First-principles data

When unstrained SrTiO3 (perovskite, I4/mcm) is measured, the band gap is 3.26 eV (single crystal, 3 K, optical absorption). According to TASK, tetragonal SrTiO3 (I4/mcm) (-1% uniaxial strain along [100]) has a calculated electronic band gap of 2.74 eV.
According to r²SCAN, ScMoN3 (scandium molybdenum nitride) (Ama2, #40) (using the YMoN3 cell parameters) has a calculated electronic band gap of 0.93 eV.
At the HSE level, Al4CN2O (I-42m, #121) shows a calculated electronic band gap of 3.04 eV.
According to PBEsol0+SOC, Ag2ScInS4 (silver scandium indium sulfide) (I-4, #82) (+3.6% shear deformation between [001] and [100]) has a calculated electronic band gap of 3.16 eV.
According to r²SCAN, intermetallic Y3HfZn4 (P4/mmm, #123) has a calculated electronic band gap of 0.00 eV.
According to DSH, Sc2InAlN4 (scandium indium aluminum nitride) (Pm, #6) (uniaxially strained by -2% along [010]) has a calculated electronic band gap of 3.47 eV.
At the DD-PBE0 level, FrAgCu2Se2 (C2/m) (-1% biaxial strain in the (010) plane) shows a calculated electronic band gap of 3.11 eV.
At the GGA-PBEsol level, intermetallic CaZrRhAl (F-43m, #216) shows a calculated electronic band gap of 0.99 eV.
At the r2SCAN+rVV10 level, lanthanum tantalate (LaTaO4) (I41/a, #88) shows a calculated electronic band gap of 5.19 eV.
According to B1WC, intermetallic TiRuAl2 (F-43m, #216) (12 GPa) has a calculated electronic band gap of 1.31 eV.
According to optB88-vdW, GePtO4 (Cmmm) has a calculated electronic band gap of 0.00 eV.
Experimentally, unstrained Ga2PAs (alloy, F-43m) has a band gap of 2.0 eV (300 K). According to EV93, Ga2PAs (P3m1, #156) ((0001)-plane biaxial strain: +0.5%) has a calculated electronic band gap of 1.24 eV.